[BLYP] silver: second-order elastic constant C44 = 25.00 GPa, ħω_p (directional average) = 8.803 eV, direction-averaged ρλ = 9.035 10⁻¹⁶ Ω m², Hill-averaged Poisson ratio = 0.384, aggregate compressional wave velocity VP = 3.139 km/s, transverse acoustic velocity vT in polycrystalline form = 1.364 km/s [measured: C44 46.1 GPa (single crystal), plasma energy 9 eV, Poisson's ratio 0.38 (bulk), longitudinal speed of sound 3.6 km/s (isotropic), transverse speed of sound 1.677 km/s (298 K)]
[PET-OMAD-S (machine-learned potential)] TiNbC2 in P4/mmm: second-order elastic constant C44 = 125.3 GPa, Hill-averaged Poisson ratio = 0.242, aggregate compressional wave velocity VP = 8.479 km/s, transverse acoustic velocity vT in polycrystalline form = 4.944 km/s, Debye temperature ΘD from the average sound velocity = 745.9 K